DFT results

[the Boltzmann equation for a metal (on r2SCAN's electron-phonon coupling, with PBEsol's spin-orbit correction)] TiGeSb (P4/nmm, No. 129): electronic mean free path ℓ at T = 300 K from r²SCAN, with any spin–orbit coupling correction included = 7.2 nm, phonon contribution to the electrical resistivity at 300 K at the r2SCAN level, with any spin-orbit coupling (SOC) correction included = 26.59 micro-ohm cm, r2SCAN resistivity of a square wire of width 8 nm at 300 K, including any spin-orbit correction = 39.0 micro-ohm cm, τ_Drude (300 K, r2SCAN, SOC-corrected where applicable) = 11.7 fs, electrical resistivity anisotropy ratio (max/min) = 3.75, phonon-limited resistivity along the most conductive direction at 300 K = 20.09 micro-ohm cm
[HSE06+D3] hexagonal Ge2Sb2Te5: magnetization M = 0.00 μB per atom
[HSE06] ZnMnSi2O6 (C2/c, No. 15): calculated bandgap energy = 3.94 eV
[r2SCAN with the gap of HSE06, with independent particles] SrZnO2 (Pnma, No. 62): highest principal refractive index n_max (532 nm) = 1.97
[r²SCAN] Sr3Fe2O7 (I4/mmm, No. 139) (remark: the magnetic order is undecided): maximum local moment m_max = 3.18 Bohr magnetons, net magnetization = 0.62 T, abs(P(E_F)) = 55 %, E(lowest non-FM order) − E(FM) = 0.0 meV per magnetic atom; vs experiment: ordered moment = 3.58 μB (for Fe, give or take 0.11, the in-plane moment of an elliptical helix, smaller along c, at 10 K, by neutron diffraction, on a single crystal)
[r²SCAN] NiWO4 (P2/c, No. 13), (11-1) slab: E_surf = 0.91 J/m2
[r2SCAN+rVV10] Cu2HgSiS4 (I-42m, No. 121): density = 5.30 g/cm3, formation energy with respect to competing phases = -5 meV/atom, atomisation energy per atom = 3.76 eV per atom; vs experiment: Cu2HgSiS4 (wurtz-stannite, Pmn21): density = 5.218 g/cm³ (300 K, X-ray)
[HSE06+D3] Ca3AsP2 (P-62m, No. 189): formation energy from the elements = -1.26 eV per atom